Simulation summary

[DFT-HSE06] NbPt3 (space group Pm-3m, No. 221): density of states within about 0.2 eV of the Fermi level = 1.078 states/eV per atom, mean Fermi velocity = 3.127 10⁵ m/s, shear modulus (Hill average) = 65.51 GPa, Young's modulus (Hill average) = 182.1 GPa, elastic constant C11 = 368.8 GPa, elastic constant C12 = 230.2 GPa
[r²SCAN+SOC] Sn2BAs (space group Cmcm, No. 63): density of states within about 0.2 eV of the Fermi level = 0.410 states/eV per atom
[DFT-PBEsol] BaRuO3 (space group P63mc), -1.5% biaxial strain in the (10-10) plane: density of states within about 0.2 eV of the Fermi level = 0.704 states/eV per atom, energy relative to the unstrained cell = 4.379 meV/atom, mean in-plane stress, positive in tension = -2.958 GPa
[DFT-r2SCAN] Zr4NiGaN2 (space group P-6m2, No. 187), (0001)-plane biaxial strain: +1.5%, cell clamped out of plane: density of states within about 0.2 eV of the Fermi level = 0.697 states/eV per atom, energy relative to the unstrained cell = 7.559 meV/atom, mean in-plane stress, positive in tension = 5.190 GPa
[DFT-PBEsol] CoPt3GeSi3 (space group Pm), -0.8% biaxial strain in the (010) plane: density of states within about 0.2 eV of the Fermi level = 0.275 states/eV per atom, energy relative to the unstrained cell = 1.365 meV/atom, mean in-plane stress, positive in tension = -1.946 GPa
[DFT-r2SCAN] Ti2PtAl3 (space group Cmmm): density of states within about 0.2 eV of the Fermi level = 0.613 states/eV per atom
[DFT-PBEsol] KCu4S3 (space group P4/mmm, No. 123), biaxial ε_∥ = -1%, (001) plane: density of states within about 0.2 eV of the Fermi level = 0.441 states/eV per atom, energy relative to the unstrained cell = 0.660 meV/atom, mean in-plane stress, positive in tension = -0.746 GPa
[DFT-r2SCAN] BaZnHgGa2 (space group Imm2): density of states within about 0.2 eV of the Fermi level = 0.391 states/eV per atom, shear modulus (Hill average) = 28.48 GPa, Young's modulus (Hill average) = 71.91 GPa, Poisson's ratio (Hill average) = 0.263, longitudinal speed of sound in a polycrystal = 3.403 km/s, transverse speed of sound in a polycrystal = 1.931 km/s
[DFT-PBEsol] Sc4Bi3Te (space group Cmmm): density of states within about 0.2 eV of the Fermi level = 0.361 states/eV per atom
[DFT-HSE06] La2Ru2SnSi (space group P4mm, No. 99): density of states within about 0.2 eV of the Fermi level = 0.721 states/eV per atom
[DFT-HSE06] UAsTe (space group P4/nmm, No. 129): density of states within about 0.2 eV of the Fermi level = 0.349 states/eV per atom, spin polarisation near the Fermi level = 42.96 %, largest spin moment on one atom = 2.065 μB; vs experimental value: UAsTe (I4/mmm): ordered moment 1.59 μB (for U, at liquid helium temperature, by neutron diffraction)
[AM05] V6WPd (space group I4/mmm, No. 139): density of states within about 0.2 eV of the Fermi level = 0.825 states/eV per atom
[HSEsol] VIr4Ni3 (space group I4/mmm, No. 139): density of states within about 0.2 eV of the Fermi level = 0.597 states/eV per atom
[TM] Cd2Hg2S3Te (space group Pmmm, No. 47): density of states within about 0.2 eV of the Fermi level = 0.213 states/eV per atom
[r²SCAN+rVV10] HfTi2Cr2N5 (space group R3m): density of states within about 0.2 eV of the Fermi level = 0.260 states/eV per atom, spin polarisation near the Fermi level = -13.24 %, largest spin moment on one atom = 2.514 μB
[rSCAN] NiAu6 (space group R-3m, No. 166): density of states within about 0.2 eV of the Fermi level = 0.397 states/eV per atom
[DFT-HSE06] Ti3Sn (space group Cmcm), at 4 GPa: density of states within about 0.2 eV of the Fermi level = 0.591 states/eV per atom
[DFT-r2SCAN] Sc4FePd (space group P4/mmm, No. 123): density of states within about 0.2 eV of the Fermi level = 0.649 states/eV per atom
[DFT (LDA)] Rh5Ni (space group Cmmm, No. 65), at the lattice parameters of Rh5Pt: density of states within about 0.2 eV of the Fermi level = 1.907 states/eV per atom, largest spin moment on one atom = 0.000 μB
[DFT-PBEsol] TaTi2 (space group Fd-3m): density of states within about 0.2 eV of the Fermi level = 1.822 states/eV per atom, spin polarisation near the Fermi level = 5.88 %, largest spin moment on one atom = 0.493 μB
[HSEsol] Pd2AlPb3 (space group Fmm2, No. 42), at the lattice parameters of Pd2InPb3: density of states within about 0.2 eV of the Fermi level = 0.343 states/eV per atom
[DFT-PBEsol] IrSi (space group Pm-3m, No. 221): density of states within about 0.2 eV of the Fermi level = 1.157 states/eV per atom, mean Fermi velocity = 3.212 10⁵ m/s
[DFT-r2SCAN] Pt2PdNi3 (space group P3m1): density of states within about 0.2 eV of the Fermi level = 0.853 states/eV per atom, spin polarisation near the Fermi level = -60.72 %, shear modulus (Hill average) = 87.67 GPa, Young's modulus (Hill average) = 231.1 GPa, elastic constant C11 = 359.8 GPa, elastic constant C12 = 159.6 GPa
[WC] CaCu4In (space group F-43m, No. 216): density of states within about 0.2 eV of the Fermi level = 0.466 states/eV per atom